Calculated properties

## Cs2GeF6 (Fm-3m, #225)
G0W0 from r2SCAN (with r2SCAN's spin-orbit coupling added) results
calculated least direct gap by G0W0 with spin-orbit coupling: 11.27 eV
calculated excess of the least direct gap over the band gap by G0W0 with spin-orbit coupling: 0.00 eV

## Sr2SiS4 (P2_1/m, #11)
DD-r2SCANH with spin-orbit coupling results
calculated band gap: 4.82 eV
experimental value: optical gap = 4.35 eV (roughly, the onset of absorption, at an unstated temperature, by diffuse reflectance, on a powder)

## MgTe2O5 (Pbcn)
PBE0 results
calculated least direct gap: 4.11 eV
density: 5.10 g/cm³
energy above competing phases: 12 meV/atom

## BaPd4Ag8 (I4/mmm)
DFT (r2SCAN) results
energy of formation: -0.18 eV per atom